DFT results

Within rev-vdW-DF2, orthorhombic PNBr₂ [Cmc2₁, No. 36] is found to have a volume of 27.5 Å³/atom. Measurements on PNBr2 (Pnma) find a volume of 26.67 Å³/atom (diffraction).
orthorhombic AlGaS₂Te [Imm2, No. 44] (superlattice with a 1 + 1 repeat) was studied in r²SCAN, where its onset of strong absorption (10 per μm) equals 3.040 eV, its reflectance at 589 nm equals 20.90 %, its refractive index at 589 nm equals 2.684, its extinction coefficient at 589 nm equals 0.000, its refractive index at 193 nm equals 2.145 and its extinction coefficient at 193 nm equals 2.001.
tetragonal RbKBa₂P₂ [P-4m2, No. 115] (superlattice with a 2 + 2 repeat) was studied in r²SCAN, where its volume equals 38.2 Å³/atom.
orthorhombic RuPt₄Au [Amm2, No. 38] was studied in PET-OMat-S (machine-learned potential), where its shear modulus (Hill average) equals 48.13 GPa, its Young's modulus (Hill average) equals 134.6 GPa, its highest zone-centre vibration of the computed cell equals 172.5 cm⁻¹, its Poisson's ratio (Hill average) equals 0.399, its longitudinal speed of sound in a polycrystal equals 3.878 km/s and its transverse speed of sound in a polycrystal equals 1.593 km/s.
Within WC, tetragonal TaRhCoCd [I-4m2, No. 119] is found to have a density of states within about 0.4 eV of the Fermi level of 0.488 states/eV per atom.
Within GGA-PBEsol, ScTi2Co [P21/m] is found to have a calculated band gap of 0.00 eV.
orthorhombic Hf₂Ir₃Ni₃ [Pmmm, No. 47] was studied in MACE-MPA-0 (machine-learned potential), where its formation energy equals -0.66 eV/atom.
Within optPBE-vdW, Hg2Ge2SeS [Pmm2] (1 + 1 superlattice) (remark: doubtful: it relaxed to a cell whose proportions differ from the given one's by over 8%) is found to have a volume of 28.2 Å³/atom.
Within r²SCAN, rhombohedral Ba₂CoGe [R3m, No. 160] is found to have a formation energy of -0.16 eV/atom.
Within HSE, ZrTiSi2O8 [Pmma] (2 + 2 superlattice) is found to have a density of 4.354 g/cm³, a mean distance to the nearest neighbour of 1.691 Å, a lattice constant a of 6.461 Å, a lattice constant b of 6.452 Å, a lattice constant c of 5.915 Å and a mean distance from Zr to its 8 nearest neighbours of 2.171 Å.
NaLiSc2S4 [P3m1] (3 + 3 superlattice) was studied in AM05, where its hole mass (harmonic mean over directions) equals 0.515 m_e.
Within LDA, Cs2BaSrSb2 [Pccm] (1 + 1 superlattice) is found to have a hole mass (harmonic mean over directions) of 1.317 m_e.
PbSn2S2Se [Cmc21] was studied in r²SCAN, where its lattice constant a equals 17.91 Å, its lattice constant b equals 6.159 Å, its lattice constant c equals 6.080 Å, its density equals 5.819 g/cm³, its mean distance to the nearest neighbour equals 2.738 Å and its mean distance from Se to its 6 nearest neighbours equals 3.036 Å.
Within RPA@r2SCAN, B2 HfRu [Pm-3m] (remark: doubtful: it includes the strain energy of another functional's geometry) is found to have a formation energy of -0.83 eV/atom. As measured, it has a formation enthalpy of -183.6 kJ/mol, or -0.9514 eV/atom (calorimetry).
Within SCAN, orthorhombic Ta₂Mo₃W₃ [Pmmm, No. 47] (superlattice with a 1 + 1 repeat) (remark: doubtful: it includes the strain energy of another functional's geometry) is found to have a formation energy of -0.10 eV/atom.
Within r2SCAN+D3(BJ)-ATM, monoclinic CuSF [C2/m, No. 12] is found to have a density of states within about 0.4 eV of the Fermi level of 0.498 states/eV per atom.